At the r2SCAN level, AgSbS2 (I41/amd) shows an E − E(C2/c) of 76.24 meV/atom.

According to PET-OMat-S (machine-learned potential), CdZn2HgSe3Te (Cc) has a formation energy of -0.49 eV atom⁻¹.

According to PBEsol, Mn3Pt (P-4m2) has an electronic DOS in a window of about ±0.4 eV centered on the Fermi energy of 1.083 states/eV per atom and a largest atomic spin magnetic moment of 2.581 μ_B. Measurements on Mn3Pt (phase not stated) find an ordered moment of 3 μB (for Mn, triangular structure, neutron diffraction).

According to rVV10, C6H10Br2HgN2S4 (P-1) (at 6 gigapascals) has a cell volume per atom of 11.2 A^3/atom. When C6H10Br2HgN2S4 (P-1) at ambient pressure is measured, the volume is 14.02 Å³/atom (293 K, diffraction).

According to PET-MAD-S 1.6 (machine-learned potential), BaLaS2Cl (P4/nmm) has a lowest zone-centre optic mode frequency (negative when imaginary) of 29.65 1/cm.

According to SevenNet-l3i5 (machine-learned potential), Y2CuPtGa4Al8 (I4/mmm) has a formation energy of -0.51 eV atom⁻¹.

According to LDA+SOC, W2B3 (Cmcm) has an electronic DOS in a window of about ±0.2 eV centered on the Fermi energy of 0.389 states/eV per atom.

At the HSE06 level, Ga2Al2NSb3 (P3m1) shows an electronic DOS in a window of about ±0.2 eV centered on the Fermi energy of 0.070 states/eV per atom.

According to SevenNet-0 (machine-learned potential), pyrochlore Lu2V2O7 (Fd-3m) has a cell volume per atom of 11.3 A^3/atom.

According to PBEsol+SOC, Fe2AsTe (P63/mmc) has an electronic DOS in a window of about ±0.2 eV centered on the Fermi energy of 1.040 states/eV per atom, a largest atomic spin magnetic moment of 1.045 μ_B and a max. abs. orbital moment on a single atom of 0.027 μ_B.

According to HSE06+D3(BJ), LiCdBr3 (C2/m) has a theoretical lowest direct bandgap of 4.056 eV.

According to rVV10, C3Br6 (P-1) has an a of 7.574 Å, a b-axis lattice constant of 7.947 Å, a lattice parameter c of 8.085 Å, a crystallographic density Dx of 3.818 g cm⁻³ and a mean nearest-neighbor separation of 1.776 Å.